Computed values

Task: estimate the MS2 result for OsO4 (C2/c).
Answer: computed minimum direct band gap 3.76 eV

Q: What does PBE+D3 give for zinc-blende CuCl (F4̄3m)?
A: The static dielectric constant is 7.8.
When it is measured, the static permittivity is 8.3 (zincblende, constant strain).

Q: What does r2SCANh give for KSb (P2₁/c)?
A: The computed E_g is 1.35 eV.
In the lab, it shows a band gap of 0.9 eV.

Task: estimate the DFT (r2SCAN) result for W₂LuKO₈ (C2/c).
Answer: cohesive energy 6.39 eV per atom

Task: estimate the hybrid DFT (HSE06) result for HfGeO₄ (I4₁/a).
Answer: B_0 238 GPa
In the lab, HfGeO4 (I41/a) shows a bulk modulus of 242 GPa.

Task: estimate the RPBE result for chalcopyrite GaCuSe₂.
Answer: a-axis length 5.746 Å and unit cell dimension c 11.392 Å
In the lab, it shows a = 5.614, c = 11.03 Å (chalcopyrite, 298 K).

Q: What does hybrid DFT (HSE06) give for GdFeO3 (Pnma) (on the r2SCAN+D4 structure) (remark: on the structure from r²SCAN+D4, of the electrons alone, at long wavelengths)?
A: The real part of the refractive index is 2.26 and the birefringence Δn is 0.0403.

Task: estimate the DFT (r2SCAN) result for Mn3B4 (Immm).
Answer: atomic volume 8.2 Å³/atom
Measurements on Mn3B4 (Immm) find a volume of 8.24 Å³/atom (diffraction).

Q: What does optB88-vdW give for IrS2 (Pnma)?
A: The atomic volume is 17.2 Å³/atom.
As measured, IrS2 (Pnma) has a volume of 16.54 Å³/atom (diffraction).

Task: estimate the vdW-DF-cx result for α-AgGaO2 (R-3m).
Answer: elastic modulus C33 429 GPa, elastic modulus C44 13.3 GPa and elastic modulus C66 77.7 GPa

Q: What does HSE06+D3 give for NaNO2 (Imm2)?
A: The computed E_g is 4.46 eV.
Experiment gives it an optical gap of 3.22 eV (77 K, optical absorption onset).

Task: estimate the LAK result for Sb5O7I (P21/c).
Answer: atomic volume 21.1 Å³/atom
Experimentally, Sb5O7I (P21/c) has a volume of 19.20 Å³/atom (diffraction).

Task: estimate the DFT-PBE result for alpha-Mn₂SiO₄.
Answer: ΔE_f -1.94 eV per atom
As measured, it has a formation enthalpy of -1725 kJ/mol (tephroite, 298 K).

Task: estimate the r2SCAN+D4 result for InF3 (R-3c).
Answer: a-axis length 5.210 Å and unit cell dimension c 14.665 Å
In the lab, it shows a = 5.419, c = 14.43 Å (VF3 type).

Task: estimate the G0W0 from r2SCAN result for Mg3Al2Si3O12 (Ia-3d) (on the r2SCAN structure).
Answer: computed E_g 8.65 eV
In experiments on it, the band gap is 8.7 eV (pyrope, 300 K, normal-incidence specular reflectance).

Q: What does DFT-PBEsol give for Cr₂SiO₄ (Fddd) (remark: it relaxed far from the starting structure)?
A: The atomic volume is 10.6 Å³/atom.
In the lab, Cr2SiO4 (Fddd) shows a volume of 10.89 Å³/atom (diffraction).

Task: estimate the r2SCAN+D4 result for russellite WBi₂O₆.
Answer: ΔE_f -1.89 eV per atom
In the lab, it shows a formation enthalpy of -1441 kJ/mol (oxide-melt solution calorimetry).

Q: What does revPBE+D3 give for GGG (Ga₅Gd₃O₁₂)?
A: The a-axis length is 12.431 Å.
Measurements on it find a = 12.376 Å (garnet, flux grown).

Q: What does PBE0 give for hexagonal P4O10 (R3c)?
A: The ΔE_f is -2.03 eV per atom.
In experiments on it, the formation enthalpy is -3010 kJ/mol (hexagonal, 298 K).

Task: estimate the DFT (r2SCAN) result for gamma-Ge3N4 (Fd-3m).
Answer: atomic volume 10.0 Å³/atom

Task: estimate the G0W0 from r2SCAN, plus r2SCAN's shift by spin-orbit coupling result for Hg₃Cs₂I₈ (Cm) (based on the r²SCAN-rVV10 crystal structure).
Answer: computed E_g 3.04 eV

Task: estimate the revTPSS result for orthorhombic Cr₃C₂.
Answer: elastic modulus C33 556 GPa, elastic modulus C44 253 GPa and elastic modulus C66 268 GPa

Task: estimate the r2SCAN+D4 result for SnMn₃ (P6₃/mmc).
Answer: isotropic shear modulus 42.7 GPa, Young's modulus (isotropic average) 107 GPa and orientation-averaged Poisson's ratio 0.255

Task: estimate the BEEF-vdW result for cubic BaF2 (Fm-3m).
Answer: computed E_g 6.65 eV
Experimentally, it has a band gap of 10.6 eV.

Q: What does r2SCAN+rVV10 give for EuK₂SiSe₅ (P2₁/c)?
A: The ΔE_f is -1.28 eV per atom.

Q: What does rev-vdW-DF2 give for jamesonite (FePb₄Sb₆S₁₄)?
A: The ΔE_f is -0.40 eV per atom.

Q: What does DFT (r2SCAN) give for alpha-PbAlO₄B?
A: The orientation-averaged Poisson's ratio is 0.244, the elastic modulus C11 is 86.6 GPa, the elastic modulus C12 is 37.4 GPa, the elastic modulus C13 is 85.1 GPa, the elastic modulus C33 is 152 GPa and the elastic modulus C44 is 93.5 GPa.

Task: estimate the r2SCAN, corrected for spin-orbit coupling result for Tl3VS4 (I-43m).
Answer: computed minimum direct band gap 2.16 eV
Measurements on it find a band gap of 1.76 eV (cubic, photoconductivity).

Task: estimate the revPBE result for ε-TeI₄ (remark: it relaxed far from the starting structure).
Answer: a-axis length 22.106 Å and unit cell dimension c 13.681 Å
In the lab, it shows a = 16.12, c = 11.2 Å (tetragonal, X-ray diffraction).

Q: What does QSGW with the vertex give for In₂Na₂SiS₆ (Cc) (at the r²SCAN equilibrium geometry)?
A: The computed E_g is 4.50 eV.
Experiment gives it a band gap of 3.27 eV (monoclinic).

Q: What does vdW-DF2 give for Cr₂ZnO₄ (Fd3̄m)?
A: The a-axis length is 8.538 Å.
As measured, Cr2ZnO4 (Fd-3m) has a = 8.33 Å (295 K, powder X-ray diffraction).

Q: What does LAK give for huntite-type YAl₃B₄O₁₂?
A: The compressional wave velocity v_p is 9.45 km s⁻¹, the shear sound velocity is 5.04 km s⁻¹ and the characteristic Debye temperature Θ is 793 K.
Experimentally, YAl3B4O12 (R32) has a Debye temperature of 820 K (calorimetric, approximate value, from 1.5-25 K data, specific heat).